[SCAN+rVV10] F2 Ge1 Sr2 Te2 [No. 115]: mean electron effective mass = 0.27 m_e
[PET-OMat-S (machine-learned potential)] Li2HgSnSeTe3 [Cm], +2.4% uniaxial strain along [010]: lowest optical phonon at the zone centre (negative if imaginary) = 33.56 cm⁻¹
[SCAN+rVV10] Ba2Ag2Bi2Se5S [Pm] (remark: doubtful: it includes the strain energy of another functional's geometry): energy of mixing from BaAgBiSe3 and BaAgBiS3 in the P21/m structure = 2.721 meV/atom
[DFT (PBEsol)] ordered ScTa0.5Nb0.5Ge [No. 115]: density of states within about 0.2 eV of the Fermi level = 0.952 states/eV per atom, Drude plasma energy (mean over directions) = 3.282 eV, Drude plasma energy (in the basal plane) = 3.238 eV, Drude plasma energy (along c) = 3.369 eV, resistivity times mean free path, ρλ (mean over directions) = 12.17 10⁻¹⁶ Ω m², resistivity times mean free path, ρλ (in the basal plane) = 12.74 10⁻¹⁶ Ω m²
[hybrid DFT (HSE06)] Ga3AlP3Sb [Amm2]: computed band gap = 1.06 eV
[GAM] RuGa2 [I4/mmm] (remark: without LO-TO splitting): highest zone-center phonon frequency = 268 cm-1
[HSE06+BSE] Na1 S1 [No. 2]: binding energy of the lowest direct exciton = 1.363 eV, energy of the lowest bright exciton = 1.510 eV
[DFT (r2SCAN)] ZrMo5 [P4/mmm]: elastic constant C33 = 360.8 GPa, elastic constant C44 = 78.74 GPa, Poisson's ratio (Hill average) = 0.309, longitudinal speed of sound in a polycrystal = 6.068 km/s, transverse speed of sound in a polycrystal = 3.188 km/s, elastic Debye temperature = 416.4 K
[PET-MAD-S 1.6+D3(BJ) (machine-learned potential)] monoclinic NO2 [No. 14], at p = 4 GPa: volume = 10.6 Å³/atom; vs experiment: NO2 (P21/c) at ambient pressure: volume = 13.54 Å³/atom (228 K, diffraction)
[DFT (r2SCAN)] Ga1 Ge1 Pt1 [No. 216]: density of states within about 0.4 eV of the Fermi level = 0.299 states/eV per atom
[hybrid DFT (HSE06)] Nb3V2Cr [Cmmm], +1.2% biaxial strain in the (001) plane: lowest optical phonon at the zone centre (negative if imaginary) = 111.4 cm⁻¹
[r2SCAN+D3(BJ)] S4 Se6 Sn4 Ti1 [No. 156]: volume = 24.2 Å³/atom
[DFT (PBEsol)] Rh3 Zn1 [No. 47]: electron-phonon coupling constant λ = 0.319, electrons' mean free path at 300 K = 5.571 nm
[DFT (r2SCAN)] Pd1 Si2 Ta2 [No. 71]: lattice constant a = 3.772 Å, lattice constant b = 5.196 Å, lattice constant c = 7.652 Å, density = 11.61 g/cm³, mean distance to the nearest neighbour = 2.478 Å, mean distance from Ta to its 15 nearest neighbours = 2.961 Å
[mTASK] F6 Fr2 In1 Na1 [No. 225] (remark: doubtful): hole mass (harmonic mean over directions) = 5.303 m_e
[PBEsol+DMFT] Ba1 La2 Mn1 [No. 160]: largest lasting moment of a d shell in the paramagnet = 2.375 μB, largest instantaneous moment of a d shell = 2.871 μB
[DFT (PBEsol)] Al4 Ge3 In1 La2 [No. 38]: density of states within about 0.2 eV of the Fermi level = 0.466 states/eV per atom, shear modulus (Hill average) = 14.31 GPa, Young's modulus (Hill average) = 40.23 GPa, Poisson's ratio (Hill average) = 0.405, longitudinal speed of sound in a polycrystal = 3.974 km/s, transverse speed of sound in a polycrystal = 1.586 km/s
[DFT (PBEsol)] Al1 Cu1 Zn2 [No. 194]: density of states within about 0.2 eV of the Fermi level = 0.307 states/eV per atom
[DFT (r2SCAN)] Ag1 Al1 Ga2 Gd1 [No. 119]: volume = 19.1 Å³/atom
[BEEF-vdW] Cd2Ga2S5 [P-3m1]: lowest optical phonon at the zone centre (negative if imaginary) = 46.98 cm⁻¹
[PET-MAD-S 1.6 (machine-learned potential)] C3 Ge1 Si6 Sn2 [No. 42]: transverse speed of sound in a polycrystal = 3.789 km/s, elastic Debye temperature = 480.9 K
[hybrid DFT (HSE06)] Ba3 O6 Pd2 Ra1 [No. 5]: mean electron effective mass = 0.43 m_e
[DFT (r2SCAN)] ordered Mg0.6Zn0.4Se0.4Te0.6 [No. 44] (remark: without LO-TO splitting): highest zone-center phonon frequency = 314 cm-1
[DFT (PBEsol)] Al6 As3 N1 P2 [No. 156]: shear modulus (Hill average) = 24.15 GPa, Young's modulus (Hill average) = 66.16 GPa, elastic constant C11 = 109.3 GPa, elastic constant C12 = 87.79 GPa, elastic constant C13 = 48.18 GPa, elastic constant C33 = 175.7 GPa